Calculated properties

We ran PET-MAD-S 1.6 (machine-learned potential) on AlSiP (P3m1) and found that its average κL at 300 K is 92.05 W m⁻¹ K⁻¹, its κ_lat ⊥ c at 300 K is 95.59 W m⁻¹ K⁻¹, its phonon thermal conductivity along the c-axis at 300 K is 84.96 W m⁻¹ K⁻¹ and its average κL at 300 K (isotopically pure) is 93.64 W m⁻¹ K⁻¹.
When CaTiNi2 (P4/mmm) is calculated with MS2 (remark: doubtful: it includes the strain energy of another functional's geometry), the E_f is -0.14 eV per atom.
When MoN2F4 (P-1) (uniaxial ε_[100] = +1.6%, ε⊥ = 0) is calculated with r2SCAN+rVV10, the highest spin moment of any atom is 1.198 μ_B.
When W3TiRh2 (Fmm2) is calculated with PBEsol, the electronic DOS in a window of about ±0.2 eV centered on the Fermi energy is 0.901 states/eV per atom, the isotropically averaged Drude plasma energy is 3.175 eV and the ρ × λ (directional average) is 13.06 10⁻¹⁶ Ω m².
We ran PBEsol on Ba4SnP (P4/mmm) (remark: doubtful) and found that its electrical resistivity at 300 K is 84.0 μΩ cm.
When In2Te (Cmcm) is calculated with optB86b-vdW, the electronic DOS in a window of about ±0.2 eV centered on the Fermi energy is 0.414 states/eV per atom.
We ran r²SCAN on TaRhRuCu (F-43m) and found that its D_calc is 13.12 g/cm³, its ⟨dNN⟩ is 2.641 Å, its length of lattice vector a is 6.100 Å and its mean distance between the ruthenium site and the 8 closest atoms is 2.641 Å.
We ran r²SCAN on Ga5AlSb5As (P3m1) (remark: doubtful: the gap is so narrow that the bands may be inverted) and found that its mh* (harmonic average over directions) is 0.104 m_0.
We ran r²SCAN on InGaS2 (Pmn21) (-0.8% uniaxial strain along [010]) (remark: without LO-TO splitting) and found that its top zone-centre optical mode is 374 cm⁻¹.
When TiN (P-6m2) is calculated with HSE06, the magnetic moment is 0.47 μ_B/atom.
When plumbous chloride (PbCl2) (P21/m) is calculated with SevenNet-l3i5 (machine-learned potential), the cell volume per atom is 30.8 Å³/atom. Experimentally, PbCl2 (Pnma) has a volume of 25.91 Å³/atom (diffraction).
We ran SevenNet-0 (machine-learned potential) on Ca2NiP (Amm2) and found that its E_f is -0.73 eV per atom.
When Zr2PSeS (P2/m) is calculated with HSE03+SOC, the computed electronic band gap is 0.00 eV.
When BeCd3S2Se2 (R3m) is calculated with r²SCAN, the E_f is -0.57 eV per atom.
When Ba2SH2 (I4/mmm) is calculated with N12, the bulk modulus B is 39 GPa.
When Sc3HfAl2C2 (P3m1) is calculated with mBEEF, the electronic DOS in a window of about ±0.2 eV centered on the Fermi energy is 0.439 states/eV per atom.
We ran PBEsol on Ti2NP (P63/mmc) and found that its E_f is -1.59 eV per atom.
When NiCuGaAl (F-43m) is calculated with r²SCAN, the electronic DOS in a window of about ±0.2 eV centered on the Fermi energy is 0.220 states/eV per atom, the average Fermi velocity is 10.89 10⁵ m/s, the isotropically averaged Drude plasma energy is 7.480 eV and the ρ × λ (directional average) is 9.568 10⁻¹⁶ Ω m².
We ran LDA on RbCsSc2S4 (P-6m2) and found that its cell volume per atom is 23.3 Å³/atom.
When Rb2PdF5 (P4/mmm) (at 7.5 GPa) is calculated with SOGGA, the cell volume per atom is 15.4 Å³/atom.
When Ca3PbS4 (P4/mmm) is calculated with HSE06, the computed smallest valence-to-conduction band gap at the same k-point is 1.691 eV.
When In4SSe (C2/m) (biaxially strained by -1% in the (001) plane) is calculated with r²SCAN, the electronic DOS in a window of about ±0.2 eV centered on the Fermi energy is 0.279 states/eV per atom, the strain energy is 0.649 meV per atom and the mean in-plane stress (negative in compression) is -0.374 GPa.
When tungsten(IV) telluride (WTe2) (P-6m2) is calculated with TPSS (remark: doubtful: it includes the strain energy of another functional's geometry), the E_f is -0.05 eV per atom. When WTe2 (Pmn21) is measured, the formation enthalpy is -38 kJ/mol (single crystal, 298.15 K, fluorine combustion calorimetry).
We ran PBEsol on MgY2Ag (P4mm) (remark: without LO-TO splitting) and found that its top zone-centre optical mode is 225 cm⁻¹.
We ran PBEsol on Ba2Rh2Si5Ge (Amm2) and found that its electronic DOS in a window of about ±0.4 eV centered on the Fermi energy is 0.402 states/eV per atom, its polycrystalline shear modulus in the Voigt-Reuss-Hill approximation is 50.84 GPa, its E_VRH is 130.2 GPa, its highest Γ-point phonon frequency of the simulation cell is 352.2 cm⁻¹, its energy of mixing ΔE_mix (reference states: BaRhGe3 and BaRhSi3, both in space group I4mm) is -6.713 meV per atom and its Poisson's ratio (Voigt–Reuss–Hill average) is 0.280.
We ran HSE06 on Ru2RhNiAl4 (Pmm2) and found that its cell volume per atom is 12.8 Å³/atom.
We ran MS-B86bl on La3ScS4 (Cmmm) and found that its electronic DOS in a window of about ±0.2 eV centered on the Fermi energy is 0.523 states/eV per atom.
We ran r2SCAN-L on B2 CoFe (biaxially strained by -2.4% in the (110) plane) and found that its computed electronic band gap is 0.00 eV. When unstrained CoFe (phase not stated) is measured, the band gap is 0 eV (metallic, no gap).
When VSeBr (P21/m) (at 6 GPa) is calculated with rVV10 (remark: doubtful: it relaxed to a cell whose proportions differ from the given one's by over 8%), the lowest q = 0 optical phonon frequency ν_opt (minus sign if imaginary) is 112.5 cm⁻¹.
We ran LDA on Ba5SSe4 (Immm) and found that its E_f is -2.25 eV per atom.
We ran PBEsol on HfScB4 (P6/mmm) (remark: doubtful: two programs disagree under PBEsol) and found that its 300 K lattice-scattering resistivity along c is 7.588 μΩ cm.
When brookite (titanium(IV) oxide) is calculated with GFN1-xTB (tight binding), the lowest q = 0 optical phonon frequency ν_opt (minus sign if imaginary) is 84.65 cm⁻¹.